Computed values

Cd2HgTe5Zn2 [No. 160], R3m ordered phase, 30% dissimilar pairs by DFT-PBEsol -> average volume per atom 31.8 Å³/atom
O5SnW [No. 5], +1% uniaxial strain parallel to [010] by DFT-PBEsol -> average volume per atom 12.0 Å³/atom
As3GaIn3P [No. 123], -1.2% (001) biaxial strain by MACE-MPA-0 (machine-learned potential) -> average volume per atom 21.5 Å³/atom
α-PbO2-type O2Ti by MACE-MPA-0 (machine-learned potential) -> average volume per atom 10.6 Å³/atom [experiment: O2Ti (P42/mnm): volume = 10.39 Å³/atom (300 K, diffraction)]
Br2I4Sn3 [No. 164], P = 4 GPa by rev-vdW-DF2 -> average volume per atom 33.0 Å³/atom
Au2CdGeTe4 [No. 42] by DFT-r2SCAN -> average volume per atom 31.6 Å³/atom
AuPd9Sn2 [No. 164] by DFT-PBEsol -> average volume per atom 15.6 Å³/atom
Ga2Al6N4Sb3As [Cm], +1.5% uniaxial strain along [010] by DFT-r2SCAN -> average volume per atom 18.5 Å³/atom
ReRu3 [No. 194] by DFT-PBEsol -> average volume per atom 13.6 Å³/atom
As2Ba3OZn [No. 123], P = 0.5 GPa by DFT (LDA) -> average volume per atom 30.8 Å³/atom
Cl2OS [No. 14], P = 2 GPa by HSE06+D3 -> average volume per atom 21.3 Å³/atom
Fe5Sn [No. 164] by PET-OMat-S (machine-learned potential) -> average volume per atom 13.0 Å³/atom
Se2Sn [No. 166] by r2SCAN+rVV10 -> average volume per atom 26.8 Å³/atom [experiment: Se2Sn (P-3m1): volume = 25.73 Å³/atom (diffraction)]
CuGaO6Si2 [No. 146], P = 10 GPa by DFT-PBEsol -> average volume per atom 8.6 Å³/atom
Tl2BaCd2Se4 [C2/m] by PET-OMat-S (machine-learned potential) -> average volume per atom 33.6 Å³/atom
pseudobrookite MgO5Ti2, +1.6% (010) biaxial strain by PET-OMAD-S (machine-learned potential) -> average volume per atom 11.5 Å³/atom [experiment: unstrained MgO5Ti2 (Cmcm): volume = 11.37 Å³/atom (diffraction)]
BrOSb [No. 129], +1.5% (001) biaxial strain by PET-OMAD-S+D3(BJ) (machine-learned potential) (remark: doubtful: it relaxed to a cell whose proportions differ from the given one's by over 8%) -> average volume per atom 18.6 Å³/atom
Au2GaPb2 [No. 36] by DFT-HSE06 -> average volume per atom 25.8 Å³/atom
Ag2Sn2SiGeSe8 [C2], -3% biaxial strain in the (010) plane by DFT-PBEsol -> average volume per atom 27.5 Å³/atom
RbTaCl6 [C2/m] by DFT-HSE06 -> average volume per atom 31.5 Å³/atom
Hf2NbS5Te [No. 8], -1% uniaxial strain parallel to [100] by rev-vdW-DF2 -> average volume per atom 22.2 Å³/atom
Hg3S2Se2Zn [No. 35], -1% uniaxial strain parallel to [100] by Stillinger-Weber (force field) -> average volume per atom 25.1 Å³/atom
chalcopyrite CdP2Si by DFT-HSE06 -> average volume per atom 21.2 Å³/atom
Cu2Ni3Sn2 [C2/m], at 6 GPa by SevenNet-l3i5 (machine-learned potential) -> average volume per atom 15.2 Å³/atom
LaPdCuZn [R3m], -1.5% biaxial strain in the (0001) plane by DFT-r2SCAN -> average volume per atom 19.8 Å³/atom
C14H8S6 [No. 14] by r2SCAN+D3(BJ) -> average volume per atom 12.8 Å³/atom [experiment: volume = 13.42 Å³/atom (298 K, diffraction)]
Cr3CsK2Te6 [No. 12], non-spin-polarized by DFT-PBEsol -> average volume per atom 25.9 Å³/atom
Hf3Si4Ta3 [No. 38] by PET-OMat-S (machine-learned potential) -> average volume per atom 16.9 Å³/atom
RuV7 [No. 139] by DFT (LDA) -> average volume per atom 12.6 Å³/atom
BaMgZn2 [R3m], +2% uniaxial strain along [0001] by DFT-HSE06 -> average volume per atom 28.8 Å³/atom
CoIn12Ni [No. 139], -1.5% (110) biaxial strain by DFT-PBEsol -> average volume per atom 22.3 Å³/atom
Cd2AlIn3Se8 [R-3m] by DFT-HSE06 -> average volume per atom 25.7 Å³/atom